Simulation summary

ScGaAlN3 [P3m1]
functional: PBEsol
a-axis length: 3.023 Å
c lattice constant: 7.320 Å
ρ_calc: 5.266 g/cm^3
mean distance to the closest neighbouring atom: 2.106 Å

Ge2N2O [Imm2]
functional: PBE
a-axis length: 3.101 Å
unit-cell edge length b: 9.329 Å
c lattice constant: 4.933 Å
ρ_calc: 4.405 g/cm^3
mean distance to the closest neighbouring atom: 1.808 Å
smallest first-neighbour distance of germanium: 1.782 Å

ScGe2SbS5 [P3m1]
functional: rVV10
formation enthalpy: -0.83 eV/atom

CdInAlO4 [R3m], +1.5% biaxial strain in the (0001) plane, other dimensions held
functional: PBEsol
remark: doubtful
ε(0): 11.1

Al2O3 (aluminum oxide) [Pnnm], under an applied pressure of 4 GPa
functional: PBEsol
remark: doubtful
directionally averaged hole effective mass (harmonic mean): 2.269 mₑ

antifluorite lithium sulfide [Fm-3m]
functional: HSE06
theoretical E_gap: 4.35 eV

zinc-blende gallium arsenide
functional: PBE
a-axis length: 5.748 Å
ρ_calc: 5.060 g/cm^3
mean distance to the closest neighbouring atom: 2.489 Å
smallest first-neighbour distance of arsenic: 2.489 Å
d_max from As to its first coordination shell: 2.489 Å
observed: a = 5.653 Å (zincblende, table headed low temperature), density = 5.32 g/cm³ (cubic, 298 K)

BaWO3 [Pm-3m]
functional: PBEsol
electronic DOS in a window of about ±0.2 eV centered on the Fermi energy: 0.328 states/eV per atom

Ge2SiN4 [P21/m], -1% uniaxial strain along [100]
functional: SevenNet-l3i5 (machine-learned potential)
atomic volume: 11.9 Å³/atom

Li2AuBi [F-43m], under an applied pressure of 2.5 GPa
functional: PBE
atomic volume: 18.9 Å³/atom
observed: Li2AuBi (F-43m) at ambient pressure: volume = 18.38 Å³/atom (diffraction)

Zn2NBr, 2D sheet, fixed Zn2NCl cell
functional: PBE
mean distance to the closest neighbouring atom: 2.096 Å
z_max − z_min of the atomic positions: 3.713 Å
mean bond length between the Br site and its 3 nearest neighbours: 2.555 Å

Ta2Mo2Ge3Si5 [Amm2]
functional: revTPSS
electronic DOS in a window of about ±0.4 eV centered on the Fermi energy: 0.281 states/eV per atom

Cs2AgBiBr6 (cesium silver bismuth bromide) [I4/mmm]
functional: MACE-MPA-0 (machine-learned potential)
atomic volume: 38.3 Å³/atom

TiNiSi4 [R-3m]
functional: PBEsol
a-axis length: 3.642 Å
c lattice constant: 22.64 Å
ρ_calc: 4.193 g/cm^3
mean distance to the closest neighbouring atom: 2.353 Å
smallest first-neighbour distance of nickel: 2.283 Å
d_max from Ni to its first coordination shell: 2.344 Å

ZrSnS4 [P3m1], under +1.5% shear between [1-100] and [0001]
functional: LDA
theoretical E_gap: 0.65 eV

PtZnSe2 [C2/m]
functional: PBE
remark: doubtful: the gap is so narrow that the bands may be inverted
directionally averaged hole effective mass (harmonic mean): 0.477 mₑ

Sr2CuAsO6 [Fm-3m]
functional: SCAN
remark: doubtful: it includes the strain energy of another functional's geometry
formation enthalpy: -2.01 eV/atom

Y2InGaS6 [P-6m2]
functional: HSE06@PBE
theoretical E_gap: 1.32 eV

YBiV2O8 [I-4m2], +1.5% biaxial strain in the (110) plane
functional: PBEsol
atomic volume: 13.8 Å³/atom

Pd4Cu5Sn3 [P3m1]
functional: LDA
formation enthalpy: -0.25 eV/atom

ordered W0.5Mo0.5S2, 2D sheet, uniaxial Δa/a_0 = -1%, with a the shortest lattice vector
functional: LAK
E_vac − E_VBM: 6.02 eV

SnZnTe2 [P-4m2]
functional: LDA
minimum optical phonon frequency ω_min at the Γ point (imaginary modes negative): 26.79 cm^-1

BaSrHf2O6 [Amm2]
functional: PBEsol
atomic volume: 13.9 Å³/atom

NiBr2, sheet, +2% uniaxial strain in its plane, at right angles to a shortest lattice vector, other dimensions held
functional: PBE
EA: 5.01 eV